Simulation summary

Task: estimate the PBEsol result for A15 PbV3.
Answer: V/N 15.2 Å³ per atom
In experiments on PbV3 (Pm-3n), the volume is 15.04 Å³/atom (diffraction).

Task: estimate the PET-OMat-S (machine-learned potential) result for Sc4ZrTiIn6 (I4/mmm).
Answer: V/N 21.9 Å³ per atom

Task: estimate the MACE-MPA-0 (machine-learned potential) result for ordered Ge0.625Si0.375 (Pm) (under biaxial strain of +2.4% in the (001) plane).
Answer: V/N 23.0 Å³ per atom

Q: What does r2SCAN give for Al3AsSb2 (Cm)?
A: The V/N is 27.2 Å³ per atom.